First-principles data

Compound  Space group  Case  Theory  Result  experimental value
gamma′-tetracobalt nitride  -  -  DFT-LDA  density of states within about 0.2 eV of the Fermi level 1.317 states/eV per atom; spin polarisation near the Fermi level -74.81 %; largest spin moment on one atom 1.762 μB  Co4N (Pm-3m): ordered moment 1.75 μB (film, for Co, 17 K, polarised neutron reflectivity at 0.5 T)
FeCo3Al2  P4/mmm, no. 123  -0.5% [001] uniaxial strain  MGGAC  density of states within about 0.2 eV of the Fermi level 0.237 states/eV per atom; largest spin moment on one atom 3.032 μB  -
FeCoPt5  R3m  -  GGA-PBEsol  density of states within about 0.2 eV of the Fermi level 1.018 states/eV per atom; spin polarisation near the Fermi level -21.53 %; largest spin moment on one atom 2.918 μB  -
Ba3Sr5Mg  Imm2, no. 44  under biaxial strain of -0.75% in the (010) plane  r²SCAN  density of states within about 0.2 eV of the Fermi level 1.055 states/eV per atom; energy relative to the unstrained cell 0.383 meV/atom; mean in-plane stress, positive in tension -0.133 GPa  -
Ni7Pd2  P-62m, no. 189  -  MGGAC  density of states within about 0.2 eV of the Fermi level 0.997 states/eV per atom; spin polarisation near the Fermi level -73.94 %; largest spin moment on one atom 0.868 μB  -
LiSc4Ru2  R-3m  -  HISS  density of states within about 0.2 eV of the Fermi level 0.522 states/eV per atom; shear modulus (Hill average) 20.90 GPa; Young's modulus (Hill average) 58.46 GPa; elastic constant C11 120.2 GPa; elastic constant C12 84.90 GPa; elastic constant C13 79.79 GPa  -
Fe3Co4Ga  P4/mmm, no. 123  -  GGA-PBEsol  density of states within about 0.2 eV of the Fermi level 0.573 states/eV per atom; spin polarisation near the Fermi level -38.56 %; largest spin moment on one atom 2.747 μB; magnetocrystalline anisotropy (positive for an easy axis) -0.009 meV/atom; magnetocrystalline anisotropy per volume (positive for an easy axis) -0.130 MJ/m³; orbital moment of the most magnetic element 0.054 μB  -
Fe5Ge  P-3m1, no. 164  -  SCAN  density of states within about 0.2 eV of the Fermi level 0.601 states/eV per atom; spin polarisation near the Fermi level -44.85 %; largest spin moment on one atom 2.683 μB  -